Ga5N2As3 in Imm2 by LAK (remark: doubtful: it includes the strain energy of another functional's geometry) -> ΔHf -0.29 eV per atom
Ti2Nb2Co5Ni in P4/mmm, +0.75% uniaxial strain along [110] by PBE -> net spin moment 0.41 Bohr magnetons per atom
LiCa4GaAs4 in Cm by PET-OMat-S (machine-learned potential) (remark: without LO-TO splitting) -> highest Γ-point phonon frequency 453 cm^-1
Cs2CdS2O6 in R-3m, at p = 6 GPa by LDA -> mean atomic volume 15.0 Å³ per atom
Ta2TiAl9 in Fmmm by MACE-MPA-0 (machine-learned potential) (remark: without LO-TO splitting) -> highest Γ-point phonon frequency 373 cm^-1
CoAl in P213 by PBEsol -> incompressibility 179 GPa [measured: CoAl (CsCl type, Pm-3m): bulk modulus 162 GPa]
LiIn in Pm-3m, on the lattice of LiPb by PBEsol -> calculated bandgap 0.00 eV
SiSI2 in C2/m by r²SCAN -> mean density of states in a window of roughly ±0.2 eV centred on EF 0.442 states/eV per atom
W by GFN1-xTB (tight binding) -> polycrystalline shear modulus in the Voigt-Reuss-Hill approximation 136.3 GPa, Young's modulus (Voigt–Reuss–Hill average) 352.7 GPa, single-crystal elastic constant C11 423.2 GPa, single-crystal elastic constant C12 216.0 GPa, single-crystal elastic constant C44 163.8 GPa, Poisson's ratio (Voigt–Reuss–Hill average) 0.294 [measured: shear modulus 151.4 GPa (single crystal, maximum over crystal directions), Young's modulus 405 GPa (298 K, fibre), C11 522.4 GPa (single crystal, 300 K), C12 198 GPa (cubic, single crystal, 293 K), C44 152.7 GPa (single crystal, 293 K, ultrasonic), Poisson's ratio 0.28 (wire)]
CsInS3 in P21/c by HSE06@PBE -> calculated bandgap 3.09 eV
Ca2AlTaO6 in I4/m by PBEsol (remark: doubtful) -> directional harmonic mean hole mass ⟨1/mh*⟩⁻¹ 1.732 m_0
Ti2CdSi in Pmmm by r²SCAN -> ΔHf -0.26 eV per atom